Simulation summary

A substitutional indium impurity at the scandium site in rhombohedral CuScO2 (doped with 25% indium) was studied in HSE, where its computed largest spacing between adjacent energy levels near the Fermi level equals 3.215 eV and its computed gap between the highest occupied and lowest unoccupied levels equals 3.215 eV. As measured, undoped CuScO2 (3-layer polytype, R-3m) has an optical gap of 3.88 eV (powder, UV-vis absorption spectra).
Within HSE, the (100) surface of SrIn5 in Cmmm (4.7 Å film) (remark: doubtful) is found to have a WF of 3.7 eV.
A 2D sheet of SbSe in #12 (2 ML) was studied in r²SCAN+D3(BJ), where its energy of cleavage equals 0.4 J/m².
Within GGA-PBEsol, Rh2In5 in C2/m is found to have a bulk elastic modulus of 98 GPa.